[r2SCAN] ditungsten carbide (Pbcn, #60): volume = 12.4 Å³/atom
[r2SCAN] MnNi6Al (P4/mmm, #123): volume = 11.1 Å³/atom
[r²SCAN+rVV10] Ca2SnS4 (Pnma, #62): volume = 26.4 Å³/atom
[r2SCAN] Zr3Co2 (C2/m, #12): volume = 17.9 Å³/atom
[r2SCAN] PrTiN2 (Pmmn): volume = 13.7 Å³/atom
[r2SCAN] Ti4GaN2 (Cmcm, #63): volume = 12.3 Å³/atom
[r2SCAN] Sr4RhSbO8 (Cmmm, #65), nonmagnetic calculation: volume = 14.2 Å³/atom
[r2SCAN] LaAl5 (P6/mmm): volume = 20.0 Å³/atom
[HSE06] Al2V4O9 (P-3c1, #165): volume = 9.5 Å³/atom
[r²SCAN+U] SrLaFeO4 (I4mm, #107): volume = 13.6 Å³/atom
[r²SCAN+rVV10] As2O3 (P21): volume = 15.9 Å³/atom; vs experiment: As2O3 (P21/c): volume = 16.34 Å³/atom (298 K, diffraction)
[r2SCAN] Mn3GeC (Pm-3m, #221): volume = 12.8 Å³/atom; vs experiment: Mn3GeC (I4/mcm): volume = 11.68 Å³/atom (diffraction)
[r2SCAN] Heusler Fe2MnAl (Fm-3m), no spin: volume = 10.8 Å³/atom
[r2SCAN] Ti3TaIn2C2 (P3m1, #156): volume = 15.1 Å³/atom
[r²SCAN+rVV10] CaCd2P2 (P-3m1, #164): volume = 22.1 Å³/atom; vs experiment: volume = 22.28 Å³/atom (diffraction)
[r2SCAN] RuAsSe (P2_1/c, #14): volume = 17.7 Å³/atom
[r2SCAN] Ti6AuSb (Pm-3): volume = 17.0 Å³/atom
[r2SCAN] HgCdSeS (R3m): volume = 27.4 Å³/atom
[HSE06] BaGa2SiSe6 (P1): volume = 27.1 Å³/atom
[PBEsol] SrAg3Si (P4/nmm, #129): volume = 21.1 Å³/atom
[r2SCAN] Hf3SiO8 (P-43m, #215): volume = 10.4 Å³/atom
[r2SCAN] Li2RhGa (F-43m, #216): volume = 13.1 Å³/atom; vs experiment: volume = 13.72 Å³/atom (diffraction)
[r²SCAN+U] lanthanum vanadite (Pnma, #62): volume = 12.1 Å³/atom; vs experiment: volume = 12.08 Å³/atom (diffraction)
[r²SCAN+rVV10] LiCaI3 (R-3, #148): volume = 35.1 Å³/atom
[r²SCAN+U] KGe2V3O9 (P6_3/mmc, #194): volume = 13.7 Å³/atom
[r²SCAN+rVV10] BiIn3Te2 (I4/mmm, #139): volume = 29.8 Å³/atom
[r2SCAN] CaNi2Zn3 (P6/mmm): volume = 15.4 Å³/atom
[HSE06] LiGa2V3O8 (R-3m, #166): volume = 10.1 Å³/atom
[r2SCAN] Fe4Ir (R-3m, #166): volume = 12.5 Å³/atom
[r2SCAN] CuCd2InSe4 (I-42m, #121): volume = 26.6 Å³/atom
[r2SCAN] Mg3Fe20B6 (Fm-3m, #225): volume = 10.8 Å³/atom
[HSE06] CoTeO4 (P2_1/c, #14): volume = 11.1 Å³/atom